Q: What does GGA-PBEsol give for Ga4Sb3Bi in Cm, No. 8?
A: The volume is 29.3 A^3/atom.

Q: What does r²SCAN give for Li2BiAsF12 in P-1, No. 2?
A: The conduction-band effective mass is 1.96 m0.

Task: estimate the mBJ result for Sb2S3 in R-3m, No. 166.
Answer: calculated E_gap 0.67 eV
As measured, Sb2S3 (orthorhombic) has a band gap of 1.7 eV (0 K, approximate).

Q: What does GGA-PBE give for γ-TiAl in P4/mmm, No. 123 ((100) biaxial strain, ε = -1.2%)?
A: The average DOS within approximately ±0.2 eV of the Fermi level is 0.894 states/eV per atom, the Fermi velocity averaged over the Fermi surface is 3.729 10⁵ m/s, the elastic strain energy is 3.594 meV per atom and the average in-plane stress (σ_xx + σ_yy)/2 (tensile > 0) is -2.566 GPa.

Q: What does GGA-PBE give for La4Co2Sn5 in C2/m?
A: The volume is 26.3 A^3/atom.

Q: What does r²SCAN give for Hg3Zn in Fm-3m (remark: doubtful)?
A: The Fermi velocity averaged over the Fermi surface is 13.72 10⁵ m/s.

Task: estimate the GGA-PBE result for Cu2SrO2 in I41/amd, No. 141.
Answer: formation energy per atom -1.35 eV atom⁻¹

Q: What does GW (G0W0@PBE) give for InAlN2 in P4/mmm?
A: The calculated E_gap is 1.90 eV.
In experiments on Al0.5In0.5N (alloy, wurtzite, P63mc), the optical gap is 2.56 eV (film, sputtered on sapphire, degenerate n-type 10^20-10^21 cm-3, Burstein-Moss shifted).

Q: What does r²SCAN give for V12AlSn3 in Pmmm, No. 47 ((100) biaxial strain, ε_∥ = +2.25%, ε_⊥ = 0) (remark: doubtful)?
A: The average DOS within approximately ±0.4 eV of the Fermi level is 1.176 states/eV per atom.

Task: estimate the GGA-PBE result for CaZrAg2Pb2 in P-62m (at 2 GPa).
Answer: volume 23.6 A^3/atom

Task: estimate the GGA-PBE result for Sc2TaNbSe6 in R3 (at 0.5 GPa).
Answer: calculated E_gap 0.00 eV

Q: What does RPBE give for ordered Si0.1Ge0.9 in Imm2, No. 44?
A: The formation energy per atom is 0.01 eV atom⁻¹.

Q: What does SevenNet-l3i5 (machine-learned potential) give for monoclinic BaBiO3 in C2/m, No. 12?
A: The volume is 17.2 A^3/atom.
In experiments on BaBiO3 (C2/m), the volume is 16.35 Å³/atom (diffraction).

Task: estimate the PET-OMat-S (machine-learned potential) result for ordered SnS0.4Se0.6 in R-3m, No. 166.
Answer: formation energy per atom -0.43 eV atom⁻¹

Q: What does HSE06@PBE give for Nb2O5 in Pbam, No. 55 ((010) biaxial strain, ε = +1.5%)?
A: The calculated E_gap is 4.24 eV.
In the lab, Nb2O5 (phase not stated) shows a band gap of 3.4 eV (n-type).

Task: estimate the GGA-PBE result for Sr2VNbO6 in P4/mmm, No. 123 ((001) biaxial strain, ε = -0.75%).
Answer: volume 12.5 A^3/atom

Q: What does GGA-PBE give for ZrTi3N4 in Cmmm (+2% uniaxial strain along [100])?
A: The volume is 10.4 A^3/atom.

Q: What does r²SCAN give for Ag3Cu2Cl5 in C2/m, No. 12 (remark: doubtful: it includes the strain energy of another functional's geometry)?
A: The formation energy per atom is -0.55 eV atom⁻¹.

Q: What does LDA give for Nb5N6 in P63/mcm, No. 193 ((11-20) biaxial strain, ε = -1.5%)?
A: The a-axis lattice constant is 5.111 angstrom, the unit cell dimension c is 10.11 angstrom, the crystal density is 7.869 g/cm^3, the mean nearest-neighbour distance is 2.106 angstrom, the shortest Nb–X distance (X in the first shell) is 2.093 angstrom and the longest Nb–neighbour distance in the first coordination sphere is 2.175 angstrom.
In the lab, unstrained Nb5N6 (P63/mcm) shows a = 5.193, c = 10.38 Å (diffraction).

Q: What does GW (G0W0@PBE) give for 6R-PbI2 in R-3m, No. 166?
A: The calculated E_gap is 3.02 eV.
When PbI2 (P-3m1) is measured, the band gap is 2.3 eV.

Q: What does MACE-MPA-0+D3(BJ) (machine-learned potential) give for Ce3HfO8 in C2/m, No. 12?
A: The volume is 12.7 A^3/atom.

Q: What does GGA-PBE give for ordered Si0.5Ge2.5N4 in Pm, No. 6 (+0.8% uniaxial strain parallel to [010])?
A: The longest N–neighbour distance in the first coordination sphere is 1.888 angstrom and the average lateral strain is -0.155 %.

Q: What does rev-vdW-DF2 give for Ga2SbCl in P-6m2?
A: The formation energy per atom is -0.26 eV atom⁻¹.

Q: What does PW91 give for SrNbO2S in P4/mmm, No. 123?
A: The average DOS within approximately ±0.2 eV of the Fermi level is 0.259 states/eV per atom.

Task: estimate the rigid-ion Morse (force field) result for Sr2SnZrO6 in P4/mmm.
Answer: volume 14.0 A^3/atom

Q: What does MACE-MPA-0 (machine-learned potential) give for LaSn2 in Cmmm, No. 65?
A: The formation energy per atom is -0.68 eV atom⁻¹.

Task: estimate the HSE result for Ti2N2Se in Cmc21, No. 36.
Answer: calculated E_gap 1.61 eV

Task: estimate the GGA-PBEsol result for Zn2SSe in I-42m.
Answer: formation energy per atom -0.73 eV atom⁻¹

Task: estimate the HSE06@PBE result for PbGeSiN4 in Pm, No. 6.
Answer: calculated E_gap 1.49 eV

Task: estimate the LDA result for PbFCl in F-43m, No. 216.
Answer: a-axis lattice constant 6.404 angstrom, crystal density 6.616 g/cm^3 and mean nearest-neighbour distance 2.773 angstrom
As measured, PbFCl (matlockite, P4/nmm) has a density of 7.12 g/cm³ (microbalance).

Task: estimate the GGA-PBEsol result for WTeMo2O12 in P4, No. 75 ((100) biaxial strain, ε = -0.75%) (remark: doubtful).
Answer: conduction-band effective mass 0.22 m0

Task: estimate the LAK result for a two-dimensional (2D) nanosheet of AgInI2 (uniaxially strained by +1.6% along a shortest lattice vector, transverse dimensions unchanged).
Answer: electron affinity 3.20 eV